First-principles data

crystal	space group	case	functional	remark	result	lab value
3R-RhCuO₂	-	+3% biaxial strain in the (0001) plane	GGA-PBEsol	-	average volume per atom 11.9 Å^3/atom	unstrained RhCuO2 (R-3m): volume = 11.71 Å³/atom (diffraction)
Ru₄GeSi₃	#146	+1.5% biaxial strain in the (0001) plane	PET-OMAD-S+D3(BJ) (machine-learned potential)	-	average volume per atom 13.0 Å^3/atom	-
B1 PbTe	-	+0.8% biaxial strain in the (111) plane	GGA-PBEsol	-	average volume per atom 33.5 Å^3/atom	unstrained PbTe (Fm-3m): volume = 29.18 Å³/atom (diffraction)
MnCo₄Fe₅	#123	-	r²SCAN	-	computed band gap Eg 0.00 eV	-
AlGaSe₃	#161	-	MACE-MPA-0 (machine-learned potential)	-	heat of formation -0.58 eV/atom	-
GaInAl₂Se₆	#164	-	PET-MAD-S 1.6 (machine-learned potential)	-	bulk modulus B 36 GPa	-
Nb₄Mn₂K₂O₁₃	#12	-	PBE+U	-	heat of formation -2.79 eV/atom	-
GeSb₂Se₄	-	2D form, -2% uniaxial strain in its plane, at right angles to a shortest lattice vector	RPBE	doubtful	EA 4.50 eV	-
TiSi	Cmmm	+3% biaxial strain in the (001) plane	GGA-PBEsol	-	average volume per atom 14.7 Å^3/atom	-
NbSr₂ScO₆	#123	-	r²SCAN	doubtful	mh* (harmonic average over directions) 1.467 m₀	-
GaSc₃O₆	#146	on the lattice of In3GaO6	PBE0	-	computed lowest direct bandgap 6.550 eV	-
AlGa₂YN₄	#6	-0.8% biaxial strain in the (001) plane	GGA-PBEsol	-	lattice constant a 5.157 Å; lattice parameter b 3.279 Å; c-axis lattice parameter 5.897 Å; calculated density 5.185 g/cm^3; average nearest-neighbour interatomic distance 1.937 Å; shortest Y–neighbor distance in the first coordination shell 2.134 Å	-
Co2Ni	Cm	+2% uniaxial strain along [001]	PET-OMat-S (machine-learned potential)	-	average volume per atom 10.9 Å^3/atom	-
Al₂InSb₃	#156	+1% uniaxial strain along [1-100]	PET-OMAD-S (machine-learned potential)	without LO-TO splitting	maximum zone-center phonon frequency (no LO-TO splitting) 315 cm⁻¹	-
Sr2ScTaO6	P4/mmm	on the lattice of Sr2FeTaO6	r²SCAN	-	average nearest-neighbour interatomic distance 2.105 Å; mean Sc-site bond distance (CN = 6) 2.026 Å	-
B2 RbI	-	-2% biaxial strain in the (001) plane	HSE06@PBE	-	computed band gap Eg 4.52 eV	unstrained RbI (NaCl structure, Fm-3m): band gap = 6.3 eV
Al₂Eu₅Sb₆	#55	-	PBE+U	-	total magnetic moment per atom 2.69 μ_B/atom	-
bromellite (BeO)	-	+3% uniaxial strain along [0001], other dimensions held	GW (G₀W₀@PBE)	-	computed lowest direct bandgap 9.911 eV	unstrained BeO (wurtzite, P63mc): band gap = 10.6 eV
YScInN3	Imm2	+1.8% shear strain between [001] and [100]	GGA-PBEsol	doubtful	mh* (harmonic average over directions) 0.628 m₀	-
Sn₂LaKO₆	#123	-2% uniaxial strain along [001]	PBE+D3(BJ)	-	computed band gap Eg 1.66 eV	-
TiS2	P42/nmc	-	PET-MAD-S 1.6 (machine-learned potential)	-	average volume per atom 18.8 Å^3/atom	TiS2 (C2/m): volume = 39.12 Å³/atom (diffraction)
GaAlPSb	I212121	+5.4% shear strain between [100] and [001]	SevenNet-0+D3(BJ) (machine-learned potential)	-	E_strained − E_unstrained 5.520 meV atom⁻¹; shearing stress 1.350 GPa	-
Co₂RhIr	#166	-	r²SCAN	-	density of electronic states g(E) within roughly 0.2 eV on either side of the Fermi level 1.086 states/eV per atom; Fermi-surface average of vF 3.885 10⁵ m/s; spin polarization around the Fermi energy -50.60 %; largest local magnetic moment (spin contribution) 2.087 Bohr magnetons	-
Sn₂Si₅Ge	#156	+1% uniaxial strain along [11-20]	r²SCAN	-	density of electronic states g(E) within roughly 0.2 eV on either side of the Fermi level 0.039 states/eV per atom; E_strained − E_unstrained 0.889 meV atom⁻¹; uniaxial stress σ (positive in tension) 1.223 GPa	-